First-principles data

crystal & space group & system & expt. & theory & cell volume per atom [Å3/atom] \\
\hline
BaCo$_{4}$SnO$_{7}$ & F-43m, #216 & - & - & r2SCAN+U & 13.0 \\
Cs$_{2}$ZnGeO$_{4}$ & Pc, #7 & without spin polarization & - & r2SCAN+U & 18.1 \\
CsKLiAlF6 & F-43m & - & - & r²SCAN & 13.8 \\
permingeatite (Cu$_{3}$SbSe$_{4}$) & - & - & volume = 22.59 Å³/atom (diffraction) & PBE & 23.4 \\
Li2BaAg2S3 & P-4m2 & - & - & HSE06 & 20.3 \\
Rh$_{2}$MnGa & Fm-3m, #225 & - & - & r²SCAN & 13.7 \\
MnI$_{2}$ & Ibam, #72 & - & - & r2SCAN+U+rVV10 & 39.8 \\
Ba2Bi2Te2S3 & P-4m2 & - & - & r2SCAN+rVV10 & 33.1 \\
LuAsTe & P4/nmm, #129 & - & - & PBE & 24.2 \\
Fr$_{2}$CoO$_{3}$ & C2/m, #12 & - & - & r2SCAN+U & 23.6 \\
FeAsO4 & I41md & - & FeAsO4 (P21/c): volume = 12.36 Å³/atom (diffraction) & r2SCAN+rVV10 & 9.7 \\
SrMgSn & Pnma & - & volume = 29.35 Å³/atom (diffraction) & r²SCAN & 29.6 \\
V$_{2}$OF$_{5}$ & P1, #1 & - & - & r2SCAN+U & 12.5 \\
Ca$_{2}$CoRuO$_{5}$ & Cc, #9 & - & - & r2SCAN+U & 12.7 \\
Lu2Bi2O5Br2 & P-4m2 & - & - & r2SCANh & 18.6 \\
TlHoTe$_{2}$ & R-3m, #166 & - & - & PBE & 35.0 \\